Calculated properties

compound, symmetry, observed, theory, remark, atomic volume [Å3/atom]
Ba8SiGeBr8, P-1, -, r2SCAN, -, 43.9
BaSr7Pd2Au6, Fmm2, -, PBEsol, -, 28.3
boron phosphide, P42/mnm, BP (F-43m): volume 11.77 Å³/atom (diffraction), r2SCAN-L, -, 12.3
AgCuIn2Te3S, Cm, -, PBEsol, -, 28.7
Bi2OSF2, Pmc21, -, r2SCAN, -, 17.7
MgZn2SSe2, I-4m2, -, r2SCAN, -, 22.7
YTi2Al4, I4/mmm, -, r2SCAN+SOC, -, 18.3
Nb2Au, P4/nmm, -, HSE06, -, 17.6
MnAlSi, P4/nmm, -, PBEsol, -, 13.6
CuAg3Ga2Al2Te8, C2, -, PET-OMAD-S (machine-learned potential), -, 29.3
Ba2Sr2PBr5, Immm, -, MACE-MPA-0+D3(BJ) (machine-learned potential), -, 35.0
MnCoSi2, C2/m, -, BEEF-vdW, -, 10.7
CaMg3Nb2N6, P1, -, r2SCAN, -, 13.1
Ta5W, Cmmm, -, r2SCAN, -, 17.6
MgCd2Te3, Cmc21, -, HSE06, -, 34.8
VPt3, Pmmn, VPt3 (Pm-3m): volume 14.49 Å³/atom (diffraction), PET-OMAD-S (machine-learned potential), -, 14.4
palmierite-type strontium orthovanadate, -, volume 14.10 Å³/atom (diffraction), PBEsol, -, 13.8
Cs2MgCdSbAs, I212121, -, mBEEF, -, 35.1
Pt3AgCu4, Pmm2, -, EAM (force field), -, 13.2
BaCaLaN2, P2/m, -, rev-vdW-DF2, -, 24.6
Li4Sr4As3P, Pm, -, PET-OMAD-S (machine-learned potential), -, 22.1
La2Co2PbGe3Si2, C2, -, HSE06, -, 18.9
Mg2In7, P-31m, -, r2SCAN+SOC, -, 25.0
Hf3ZrTi4Mn4Ru4, P-43m, -, r2SCAN, doubtful, 15.3
LiH3O2, C2/m, volume 7.59 Å³/atom (diffraction), MACE-MPA-0+D3(BJ) (machine-learned potential), -, 7.8
Nb2Co2SiGe, P-4m2, -, revTPSS, -, 14.7
Sr2PtCd3Al4, P-4m2, -, r2SCAN, -, 22.9
Ti3W2Zn, P4/mmm, -, r2SCAN, -, 15.8
Sc2Cu3AgAl6, P-6m2, -, PET-OMAD-S (machine-learned potential), -, 16.0
Sr3MgIn2, P2/m, -, r2SCAN+D3(BJ), -, 33.5
molybdenum, -, volume 15.59 Å³/atom (diffraction), r2SCAN, -, 15.6
AgSi2As3, Cc, -, PBEsol, -, 22.0